| Formula | Symmetry | Case | Method | Remark | Result | experiment |
|---|---|---|---|---|---|---|
| SiGe | Cm | at 3 GPa | GFN1-xTB (tight binding) | - | frequency of the lowest Γ-point optical mode (negative values denote imaginary frequencies) 72.31 1/cm | - |
| O3 Ta2 | C2/c | - | HSE12s+SOC | - | DOS near E_F (about ±0.2 eV) 0.125 states/eV per atom | - |
| Br2 Pt1 S1 | P2₁/m | +1% biaxial strain in the (100) plane | r²SCAN+rVV10 | without LO-TO splitting | ω_max(Γ) 390 1/cm | - |
| NbRhCoZn | I-4m2 | at 20 GPa | r2SCAN meta-GGA | - | calculated electronic band gap 0.00 eV | - |
| Ag1 Al3 | Pmmm | - | HSE06 hybrid DFT | - | calculated electronic band gap 0.00 eV | - |
| Ca1 Ga1 Si1 Sr1 | Amm2 | - | DFT (PBEsol) | - | electron-phonon resistivity at 300 K 51.6 micro-ohm cm | - |
| Ga1 La2 Sn1 | Amm2 | on the lattice of Sr2GaSn | r2SCAN meta-GGA | - | λ_e-ph 0.529; electron MFP at room temperature 2.103 nm | - |
| Lu2 Nb1 O8 P1 | P4̄2m | - | r²SCAN+D3(BJ) | - | conduction-band effective mass 2.43 m_e | - |
| calcia (CaO) | - | - | r²SCAN+D4 | - | static k value 13.8 | static permittivity = 11.1 (infrared dielectric response) |
| Ca1 Hf1 O8 V2 | I4̄m2 | - | PET-MAD-S 1.6 (machine-learned potential) | - | frequency of the lowest Γ-point optical mode (negative values denote imaginary frequencies) 85.52 1/cm; κ_l,avg (300 K) 5.092 W/mK; κ_ph(300 K) perpendicular to the c axis 4.340 W/mK; c-axis lattice thermal conductivity at room temperature 6.595 W/mK; mean κ_lat of the monoisotopic crystal at room temperature 5.103 W/mK | - |
| Mg2 Pb1 Se3 | C2/m | - | r2SCAN meta-GGA | - | mean atomic volume 23.4 Å³ per atom | - |
| Cu2 N1 Sr4 | I4/mmm | - | DFT (PBEsol) | - | formation enthalpy -0.13 eV atom⁻¹ | - |
| paraelectric barium aluminum oxide | - | -0.75% uniaxial strain along [1-100] | r2SCAN meta-GGA | - | ΔE vs. the undeformed cell 0.301 meV per atom; uniaxial normal stress (compression negative) -0.864 GPa | - |
| Cu2 La1 Lu1 O2 Se2 | P4mm | -1% biaxial strain in the (100) plane | MACE-MPA-0 (machine-learned potential) | - | mean atomic volume 17.2 Å³ per atom | - |
| Al1 B4 Ti1 | P6/mmm | 2 + 2 superlattice | DFT-LDA | - | mean atomic volume 8.2 Å³ per atom | - |
| FeNi3Al4 | P4/mmm | - | DFT (PBEsol) | - | mean atomic volume 11.6 Å³ per atom | - |